{"formula": "Rh5Pt intermetallic", "sg": "Cmmm, no. 65", "xc": "r²SCAN", "shear modulus [GPa]": 150, "Young's modulus [GPa]": 381, "Poisson ratio": 0.27, "density [g/cm³]": 14.1, "hydrostatic bulk modulus [GPa]": 281, "universal anisotropy index": 0.25}
{"formula": "Y12Pd5In intermetallic", "sg": "Immm, no. 71", "xc": "r²SCAN", "shear modulus [GPa]": 26.6, "Young's modulus [GPa]": 69.7, "Poisson ratio": 0.31, "density [g/cm³]": 5.97, "hydrostatic bulk modulus [GPa]": 61.5, "universal anisotropy index": 0.12}
{"formula": "silver fluorosulfate", "sg": "P21, no. 4", "xc": "r²SCAN", "shear modulus [GPa]": 8.5, "Young's modulus [GPa]": 23.4, "Poisson ratio": 0.38, "density [g/cm³]": 4.11, "hydrostatic bulk modulus [GPa]": 26.9, "universal anisotropy index": 1.3}
{"formula": "CaAg2In", "sg": "P63/mmc", "xc": "r²SCAN", "shear modulus [GPa]": 26.2, "Young's modulus [GPa]": 68.6, "Poisson ratio": 0.31, "density [g/cm³]": 6.78, "hydrostatic bulk modulus [GPa]": 59.1, "universal anisotropy index": 0.12}
{"formula": "La5Ru2 intermetallic", "sg": "C2/c, no. 15", "xc": "r²SCAN", "shear modulus [GPa]": 14.1, "Young's modulus [GPa]": 37.8, "Poisson ratio": 0.34, "density [g/cm³]": 7.06, "hydrostatic bulk modulus [GPa]": 39.2, "universal anisotropy index": 0.37}
{"formula": "Ca5Rh2Ag intermetallic", "sg": "I4/mcm, no. 140", "xc": "r²SCAN", "shear modulus [GPa]": 17.0, "Young's modulus [GPa]": 44.1, "Poisson ratio": 0.30, "density [g/cm³]": 4.03, "hydrostatic bulk modulus [GPa]": 35.2, "universal anisotropy index": 0.45}
{"formula": "sodium stannate trihydrate", "sg": "R-3, no. 148", "xc": "r2SCAN+rVV10", "shear modulus [GPa]": 24.1, "Young's modulus [GPa]": 59.4, "Poisson ratio": 0.23, "density [g/cm³]": 3.19, "hydrostatic bulk modulus [GPa]": 36.3, "universal anisotropy index": 0.48, "observed": "density 3.06 g/cm³"}
{"formula": "MgGaAlSe4", "sg": "I-4", "xc": "r2SCAN+rVV10", "shear modulus [GPa]": 21.6, "Young's modulus [GPa]": 55.1, "Poisson ratio": 0.27, "density [g/cm³]": 4.13, "hydrostatic bulk modulus [GPa]": 40.5, "universal anisotropy index": 1.3}
{"formula": "MnInGaO4 (manganese indium gallium oxide)", "sg": "Imma, no. 74", "xc": "r2SCAN+U", "shear modulus [GPa]": 70.9, "Young's modulus [GPa]": 187, "Poisson ratio": 0.32, "density [g/cm³]": 6.09, "hydrostatic bulk modulus [GPa]": 175, "universal anisotropy index": 0.12}
{"formula": "ScZrPd6 intermetallic", "sg": "P4/mmm, no. 123", "xc": "r²SCAN", "shear modulus [GPa]": 81.9, "Young's modulus [GPa]": 212, "Poisson ratio": 0.30, "density [g/cm³]": 10.2, "hydrostatic bulk modulus [GPa]": 173, "universal anisotropy index": 0.30}
{"formula": "La3AgSnSe7 (lanthanum silver tin selenide)", "sg": "P63, no. 173", "xc": "r2SCAN+rVV10", "shear modulus [GPa]": 27.8, "Young's modulus [GPa]": 71.5, "Poisson ratio": 0.29, "density [g/cm³]": 6.24, "hydrostatic bulk modulus [GPa]": 55.5, "universal anisotropy index": 0.15, "observed": "density 6.29 g/cm³ (hexagonal, single crystal, X-ray density)"}
{"formula": "KZn2(BO3)Cl2", "sg": "R32, no. 155", "xc": "r²SCAN", "shear modulus [GPa]": 14.6, "Young's modulus [GPa]": 38.3, "Poisson ratio": 0.31, "density [g/cm³]": 2.67, "hydrostatic bulk modulus [GPa]": 27.0, "universal anisotropy index": 3.8}
{"formula": "HfZrTa2Ge2 (hafnium zirconium tantalum germanide)", "sg": "I4mm, no. 107", "xc": "r²SCAN", "shear modulus [GPa]": 75.1, "Young's modulus [GPa]": 195, "Poisson ratio": 0.30, "density [g/cm³]": 11.7, "hydrostatic bulk modulus [GPa]": 164, "universal anisotropy index": 3.0}
{"formula": "LaAg3Au", "sg": "P21/m", "xc": "r²SCAN", "shear modulus [GPa]": 16.8, "Young's modulus [GPa]": 47.2, "Poisson ratio": 0.41, "density [g/cm³]": 10.2, "hydrostatic bulk modulus [GPa]": 83.6, "universal anisotropy index": 3.1}
{"formula": "MgS", "sg": "R3m", "xc": "r²SCAN", "shear modulus [GPa]": 21.1, "Young's modulus [GPa]": 56.6, "Poisson ratio": 0.34, "density [g/cm³]": 2.06, "hydrostatic bulk modulus [GPa]": 59.7, "universal anisotropy index": 0.11, "observed": "MgS (Fm-3m): density 2.68 g/cm³ (pycnometry), bulk modulus 78.9 GPa (powder, high-pressure equation of state)"}
{"formula": "CuMg(SeO3)2", "sg": "C2/m", "xc": "r²SCAN", "shear modulus [GPa]": 28.9, "Young's modulus [GPa]": 74.5, "Poisson ratio": 0.29, "density [g/cm³]": 4.18, "hydrostatic bulk modulus [GPa]": 44.8, "universal anisotropy index": 3.2}